First-principles data

[PBE+D3(BJ)] CuSiO3 in Pmn2_1 (remark: doubtful): b = 4.477 angstrom
[r2SCAN] FeNiP2I2 in Pm, at 6 GPa: b = 3.527 angstrom, lattice constant c = 5.825 angstrom, volumetric mass density = 6.584 g cm⁻³, ⟨dNN⟩ = 2.325 angstrom
[PBEsol] RbCSeF3 in P21/c (remark: doubtful): b = 9.528 angstrom
[rev-vdW-DF2] Al3B5As8 in Pmm2 (remark: doubtful): b = 7.252 angstrom
[PBEsol] CsCuO in Cmcm (remark: doubtful): b = 10.40 angstrom [measured: a = 5.899, b = 10.238, c = 5.086 Å (diffraction, on the paper's own axes)]
[PBEsol] HfSi in Cmmm (remark: doubtful): b = 4.621 angstrom
[PBE+D3(BJ)] AuCu3O8 in Amm2: b = 2.903 angstrom, lattice constant c = 9.904 angstrom, volumetric mass density = 6.497 g cm⁻³, ⟨dNN⟩ = 1.916 angstrom, shortest bond length from O to its first coordination sphere = 1.874 angstrom
[PBE+D3(BJ)] SO2 in Pmc2_1 (remark: doubtful): b = 4.601 angstrom
[PBE+D3(BJ)] SnO in Pmn21, -1% uniaxial strain along [001] (remark: doubtful): b = 5.738 angstrom, lattice constant c = 3.829 angstrom, maximum first-shell bond length around oxygen = 2.171 angstrom
[PBE] CaSnO2Se in Amm2, at 10 GPa (remark: doubtful): b = 5.746 angstrom, lattice constant c = 5.667 angstrom, ⟨dNN⟩ = 2.299 angstrom, avg. NN distance at the Sn site (4 neighbors) = 2.036 angstrom
[PBE+D3(BJ)] NaI in Cmmm (remark: doubtful): b = 6.737 angstrom
[rev-vdW-DF2] AlB5As6 in Amm2: b = 3.477 angstrom, lattice constant c = 18.44 angstrom, volumetric mass density = 3.784 g cm⁻³, ⟨dNN⟩ = 1.992 angstrom
[PBEsol] Zn3GeO4 in Cm, at 4 GPa: b = 5.370 angstrom, lattice constant c = 6.756 angstrom, volumetric mass density = 5.669 g cm⁻³, volume change = -4.261 %
[PBEsol] MgPbZr2S6 in Pmm2, -1% biaxial strain in the (100) plane: b = 9.863 angstrom, lattice constant c = 6.229 angstrom
[PBEsol] AgCu3O2 in Cmce (remark: doubtful): b = 6.848 angstrom, lattice constant c = 8.463 angstrom
[PBE+D3(BJ)] InGa7Se4S4 in Cm, -1% uniaxial strain along [010]: b = 3.670 angstrom, lattice constant c = 6.444 angstrom, volumetric mass density = 4.628 g cm⁻³, ⟨dNN⟩ = 2.403 angstrom, shortest bond length from Se to its first coordination sphere = 2.441 angstrom, maximum first-shell bond length around selenium = 2.605 angstrom
[r2SCAN] Zr2Si2SO7 in Cm (remark: doubtful): b = 6.609 angstrom
[rev-vdW-DF2] α-SeBr (remark: doubtful): b = 6.379 angstrom, lattice constant c = 4.725 angstrom [measured: a = 14.069, b = 6.744, c = 5.309 Å (diffraction, on the paper's own axes)]
[PBEsol] Mn2STe in Pm, -0.75% uniaxial strain along [100]: b = 4.052 angstrom, lattice constant c = 6.822 angstrom, volumetric mass density = 5.157 g cm⁻³, ⟨dNN⟩ = 2.368 angstrom, shortest bond length from Mn to its first coordination sphere = 2.268 angstrom, maximum first-shell bond length around manganese = 2.310 angstrom
[PBE] KLiAu2S2 in Amm2, +1.6% biaxial strain in the (001) plane: b = 5.965 angstrom, lattice constant c = 8.326 angstrom, volumetric mass density = 5.159 g cm⁻³, ⟨dNN⟩ = 2.517 angstrom, shortest bond length from K to its first coordination sphere = 3.088 angstrom, maximum first-shell bond length around potassium = 3.677 angstrom
[PBEsol] NaNiO2 in Cmcm, no spin (remark: doubtful): b = 5.408 angstrom
[PBE] Te in C2/m (remark: doubtful): b = 4.458 angstrom, lattice constant c = 5.728 angstrom, ⟨dNN⟩ = 3.124 angstrom
[PBEsol] BaSrTi2O6 in Pm, +1.5% uniaxial strain along [010]: b = 7.981 angstrom, volumetric mass density = 5.596 g cm⁻³
[LDA] GeTe, nanosheet (remark: doubtful): b = 10.20 angstrom
[PBEsol] Sc4Se3Te3 in C2: b = 6.761 angstrom, lattice constant c = 6.948 angstrom, volumetric mass density = 5.291 g cm⁻³, ⟨dNN⟩ = 2.715 angstrom, β (conventional cell) = 110.8 degrees, shortest bond length from Te to its first coordination sphere = 2.838 angstrom
[PBEsol] Ta5TiC6 in Cmmm, -0.75% uniaxial strain along [100] (remark: doubtful: the k-mesh, or the interpolation on it, may be too coarse): b = 13.25 angstrom, shortest bond length from Ta to its first coordination sphere = 2.184 angstrom, maximum first-shell bond length around tantalum = 2.251 angstrom
[PBEsol] ZnV2O6 in C2, +0.75% biaxial strain in the (001) plane: b = 3.633 angstrom, lattice constant c = 6.710 angstrom, ⟨dNN⟩ = 1.735 angstrom, shortest bond length from Zn to its first coordination sphere = 1.911 angstrom
[PBE+D3(BJ)] CuBiH4 in Cmmm, at 3 GPa (remark: doubtful): b = 6.540 angstrom, lattice constant c = 3.128 angstrom, ⟨dNN⟩ = 1.764 angstrom, shortest bond length from H to its first coordination sphere = 1.615 angstrom, volume change = -5.904 %
[r2SCAN] SiGeO4 in P1, at 2 GPa (remark: doubtful): b = 7.119 angstrom
[PBEsol] Ge2SSe, nanosheet (remark: doubtful): b = 4.069 angstrom
[PBE] LiAgCu in Imma (remark: doubtful): b = 5.546 angstrom
[rev-vdW-DF2] HgPNI2 in Amm2 (remark: doubtful): b = 11.05 angstrom